{"formula": "MgO₈Pb₂Sn₂Zn₇", "sg": "P1, #1", "xc": "r2SCAN+rVV10", "ΔHf [eV/atom]": -1.34}
{"formula": "PtCuBe4", "sg": "F-43m", "xc": "DFT-r2SCAN", "ΔHf [eV/atom]": -0.42}
{"formula": "Co₂P₂ReW", "sg": "Pmn2₁, #31", "xc": "DFT-r2SCAN", "ΔHf [eV/atom]": -0.33}
{"formula": "B₆MoNi₂₀Zn₂", "sg": "F4̄3m, #216", "xc": "DFT-r2SCAN", "ΔHf [eV/atom]": -0.26}
{"formula": "Ba₂MoO₅", "sg": "Pnma, #62", "xc": "DFT-r2SCAN", "ΔHf [eV/atom]": -2.82}
{"formula": "NbAs", "sg": "Pmmn", "xc": "DFT-r2SCAN", "ΔHf [eV/atom]": -0.75}
{"formula": "Al₃O₆V", "sg": "P1, #1", "xc": "r2SCAN+U", "ΔHf [eV/atom]": -3.15}
{"formula": "La₄O₄S₂Se₂TeZn₃", "sg": "I4̄m2, #119", "xc": "HSEsol", "ΔHf [eV/atom]": -2.38}
{"formula": "AgCN", "sg": "R3m", "xc": "r2SCAN+rVV10", "ΔHf [eV/atom]": 0.49, "expt.": "formation enthalpy = 146 kJ/mol (298 K, tabulated standard enthalpy)"}
{"formula": "Ba₆S₁₄Zn₆Zr", "sg": "I4/mcm, #140", "xc": "HSEsol", "ΔHf [eV/atom]": -1.69}
{"formula": "Ba₂Ca₃N₆Si₂", "sg": "C2/c, #15", "xc": "DFT-r2SCAN", "ΔHf [eV/atom]": -1.27}
{"formula": "N₁₀Si₂Ta₂Ti₅", "sg": "P3̄m1, #164", "xc": "DFT-PBEsol", "ΔHf [eV/atom]": -1.59}
{"formula": "W23Re3GeAs", "sg": "P4mm", "xc": "DFT-r2SCAN", "ΔHf [eV/atom]": 0.04}
{"formula": "Ag₃Al₅S₉", "sg": "P1, #1", "xc": "DFT-r2SCAN", "ΔHf [eV/atom]": -0.95}
{"formula": "B₅Ga₁₈GdN₂₄", "sg": "P1, #1", "xc": "DFT-r2SCAN", "ΔHf [eV/atom]": -0.63}
{"formula": "Ir₄Sn₆Sr", "sg": "I4̄2m, #121", "xc": "DFT-r2SCAN", "ΔHf [eV/atom]": -0.45}